First-principles data

Within GGA-PBE, a 2D slab of boron nitride (BN) is found to have an ionisation energy of 5.84 eV.
CuTi (space group Pm-3m, no. 221) (lattice parameters set to CuZr values) was studied in r²SCAN (remark: doubtful), where its electronic DOS in a window of about ±0.2 eV centered on the Fermi energy equals 0.662 states/eV per atom and its electron spin polarization in an energy window around EF equals -4.81 %.
Within GGA-PBE, Ga2LuO6Y (space group I-42m, no. 121) (under 7.5 GPa) is found to have a volume change of -3.908 %.
Within GGA-PBE, Ag2Ta (space group I4/mmm, no. 139) (under 9 GPa) is found to have an electronic DOS in a window of about ±0.2 eV centered on the Fermi energy of 0.670 states/eV per atom and a mean carrier speed at the Fermi energy of 5.961 10⁵ m/s.
Within DFT-LDA, BaK3 (space group Fm-3m, no. 225) is found to have an electronic DOS in a window of about ±0.2 eV centered on the Fermi energy of 1.195 states/eV per atom.
GeHfO8Ti2 (space group Pmm2, no. 25) (+2.25% shear deformation between [010] and [001]) was studied in DFT-LDA, where its harmonic mean of the directional hole effective masses equals 2.259 m_e.
Ta2MoWSi8 (space group C222) was studied in MACE-MPA-0 (machine-learned potential), where its E_f equals -0.40 eV atom⁻¹.
Within GGA-PBEsol, dititanium nitride (Ti2N) (space group P-3m1, no. 164) is found to have a min. optical phonon freq. at Γ (imag. as negative) of 196.2 cm-1.
When TiAu (Pm-3m) is measured, a = 3.254 Å (diffraction). Within GGA-PBEsol, B2 TiAu (space group Pm-3m) is found to have a D_calc of 12.16 g/cc, an average distance from each atom to its closest neighbor of 2.790 Å, a unit cell dimension a of 3.222 Å and an average of the 8 shortest interatomic distances from the Au site of 2.790 Å.
Within GGA-PBE, a 2D slab of ordered TiSe0.25S1.75 (-0.75% uniaxial strain along the shortest lattice vector) is found to have a work function of 5.61 eV.
Within DFT-LDA, ordered Pb2Sn0.25Si0.25Ge0.5 (space group I4/mmm, no. 139) is found to have an electronic DOS in a window of about ±0.4 eV centered on the Fermi energy of 0.406 states/eV per atom.
ordered ZnSe0.75Te0.25 (space group P3m1, no. 156) was studied in PET-MAD-S 1.6 (machine-learned potential), where its E_f equals -0.78 eV atom⁻¹.